Simulation summary

Compound; Symmetry; Method; Remark; Result; experiment
As1 K3 Nb2 Se11; No. 9; GGA-PBEsol; -; E_form -0.72 eV/atom; -
CoBr2; P-3m1; r²SCAN+D4; -; "aggregate shear modulus 12.3 GPa; Young's modulus (isotropic average) 31.4 GPa; isotropic Poisson's ratio 0.275; elastic tensor component C11 71.2 GPa; elastic tensor component C12 26.0 GPa; elastic tensor component C13 7.6 GPa"; -
Fe2 Lu1 O4; No. 166; HSEsol; in its own antiferromagnetic order; magnetic moment per atom 0.00 Bohr magnetons per atom; net moment = 0.414 μB/atom (a saturated moment, from the magnetisation)
cerium hexaboride (CeB₆); No. 221; vdW-DF2; -; unit-cell parameter a 4.168 Å; a = 4.138 Å (cubic)
hcp thulium; No. 194; LDA; -; average volume per atom 27.2 Å³/atom; volume = 30.27 Å³/atom (diffraction)
Al; Fm-3m; RPBE; -; "aggregate shear modulus 29.1 GPa; Young's modulus (isotropic average) 77.5 GPa; isotropic Poisson's ratio 0.330; elastic tensor component C11 110 GPa; elastic tensor component C12 59.4 GPa; elastic tensor component C13 59.4 GPa"; shear modulus = 25 GPa (approximate), Young's modulus = 68.9 GPa (wire), Poisson's ratio = 0.34 (pure, soft), C11 = 108 GPa (fcc, single crystal, 298 K), C12 = 62.2 GPa (single crystal, 293 K, isothermal)
delafossite palladium cobaltate; -; optB86b-vdW; -; "unit-cell parameter a 2.834 Å; c lattice constant 17.782 Å"; a = 2.83, c = 17.73 Å (3R delafossite, 300 K)
δ-yttrium(III) sulfide; -; rev-vdW-DF2; -; average volume per atom 23.5 Å³/atom; volume = 23.57 Å³/atom (293 K, diffraction)
olivine-type Tm₂ZnS₄; -; r²SCAN+rVV10; -; average volume per atom 22.8 Å³/atom; volume = 23.21 Å³/atom (diffraction)
tetragonal BiOCl; P4/nmm; rev-vdW-DF2; without LO-TO splitting; highest-frequency Γ mode without LO–TO splitting 463 cm-1; -
cubic ruthenium diselenide; -; r²SCANh; -; calculated band gap 1.23 eV; band gap = 0.9 eV
wolframite-type zinc tungstate; -; vdW-DF-cx; -; "aggregate shear modulus 55.6 GPa; Young's modulus (isotropic average) 149 GPa; isotropic Poisson's ratio 0.340; elastic tensor component C11 228 GPa; elastic tensor component C12 112 GPa; elastic tensor component C13 120 GPa"; -
cobalt(II) titanate (CoTiO₃); No. 148; LAK; without LO-TO splitting; highest-frequency Γ mode without LO–TO splitting 680 cm-1; highest zone-centre phonon = 695 cm⁻¹ (powder, Raman spectroscopy)
wakefieldite (yttrium orthovanadate); -; PBE0; -; calculated lowest direct bandgap 5.36 eV; band gap = 3.8 eV (zircon, single crystal, optical absorption and reflectance)
cubic copper(I) nitride; -; GGA-PBEsol; without LO-TO splitting; highest-frequency Γ mode without LO–TO splitting 672 cm-1; Cu3N (cubic anti-ReO3, Pm-3m): highest zone-centre phonon = 629.1 cm⁻¹ (film, FTIR reflectivity and transmissivity)
γ-cesium lead triiodide; No. 62; PBE+D3; -; average volume per atom 47.2 Å³/atom; volume = 47.46 Å³/atom (295 K, diffraction)